Simulation summary

Q: What does r2SCAN meta-GGA give for tetragonal ordered GaAs₀.₅Sb₀.₅ [P-4m2, tetragonal] ((001) biaxial strain, ε = +2.25%) (remark: without LO-TO splitting)?
A: The top zone-centre optical mode is 243 cm-1.

Task: estimate the HSE12 result for Mg2PbSiSb4 [I-4] (+0.8% biaxial strain in the (001) plane).
Answer: calculated E_gap 0.83 eV

Q: What does PET-OMat-S (machine-learned potential) give for cubic SnAgPdHf [F-43m, cubic]?
A: The lowest zone-center optical phonon frequency (negative if imaginary) is 92.06 cm-1.

Task: estimate the DFT (PBEsol) result for tetragonal AlLi₂BS₄ [I-4, tetragonal].
Answer: incompressibility 58 GPa

Task: estimate the PET-OMAD-S (machine-learned potential) result for tetragonal AuRhMg₄ [P4/mmm, tetragonal].
Answer: VRH shear modulus G 35.27 GPa, Hill Young's modulus EH 89.89 GPa, c11 107.2 GPa, c12 68.80 GPa, c13 54.73 GPa and c33 64.23 GPa

Q: What does r²SCAN+rVV10+SOC give for tetragonal AlSc₄CuTe₈ [P-42m, tetragonal]?
A: The calculated E_gap is 1.06 eV.

Task: estimate the DFT (PBEsol) result for Ge7STe6 [R-3m] (on the lattice of Sn7STe6) (remark: without LO-TO splitting).
Answer: top zone-centre optical mode 155 cm-1

Task: estimate the PET-OMAD-S (machine-learned potential) result for rhombohedral ReB₂ [R-3m, rhombohedral].
Answer: volume per atom 8.8 Å³/atom
When ReB2 (P63/mmc) is measured, the volume is 9.08 Å³/atom (diffraction).

Q: What does rVV10 give for orthorhombic RuTi₃ [Cmcm, orthorhombic]?
A: The volume per atom is 15.9 Å³/atom.

Task: estimate the BEEF-vdW result for tetragonal ordered In₀.₅Al₀.₅Zr₃ [P4/mmm, tetragonal].
Answer: ΔEf -0.26 eV/atom

Task: estimate the DFT (PBEsol) result for Mg3AsBr3 [Pm].
Answer: volume per atom 30.8 Å³/atom

Q: What does r²SCAN+SOC give for triclinic Zn₄Mg₂Se₃S₂Te [P1, triclinic]?
A: The ΔEf is -1.03 eV/atom.